DFT results

Crystal, Symmetry, System, Theory, Remark, Static dielectric constant, experiment
ScCd2BiO6, R3, on the lattice of ScZn2BiO6, PBEsol, -, 16, -
Li2ScO6I, R-3, at 8 GPa, r2SCAN, -, 16, -
gallium tantalate, Cmmm, -, SG4, -, 40, -
PdTl₂F₆, Fm3̄m, "-2.25% [110] uniaxial strain, lateral dimensions fixed", r2SCAN, -, 11, -
SrCu₂GeS₃Se, P1, -, r2SCAN, doubtful, 11, -
RbKAgAs, P2₁/m, -, PBEsol, doubtful, 12, -
AlBN2, R3m, at 3 GPa, PBEsol, -, 10, -
Ba2OBrI, C2/m, -, r²SCAN+D4, -, 7, -
Ba₃Sr₃As₂PBr₃, Cm, "biaxially strained by +3.6% in the (010) plane, cell otherwise fixed", PBEsol, -, 17, -
Sc₂ZnSiO₆, R3, -, r²SCAN+D3(BJ), -, 17, -
LaCoH₆, R3̄m, -, r2SCAN, -, 25, -
RbBrF, I4/mmm, -, r2SCAN, -, 8, -
AgAlGeO₄, I4̄, -, PBEsol, -, 7, -
KNa₄Br₅, R3̄m, -, PBEsol, -, 6, -
Ba4SiGeS4Se4, Pm, -, PBEsol, -, 12, -
SnGe₂SiTe₈, P4̄, -, r2SCAN, doubtful, 12, -
Na₂SrSnBr₆, R3, fixed Na₂CaSnBr₆ cell, PBEsol, -, 9, -
SiGeO4, Cc, -, PBEsol, -, 5, -
CsAuCdSe₂, Cmme, -, r2SCAN, -, 10, -
LaAuO3, P21/m, -, PBEsol, -, 12, -
Be₂Si₂AsP₃, C2, -, r2SCAN, -, 10, -
YAl₃N₄, I4̄2m, fixed YGa₃N₄ cell, r2SCAN, -, 11, -
Ca₃MgO₄, Cmmm, -, r2SCAN, -, 18, "Ca3MgO4 (alloy, Fm-3m): static permittivity = 10 (film, 15 nm, capacitance-voltage)"
BAl₂P₂As, I4̄m2, -, PBEsol, doubtful, 12, -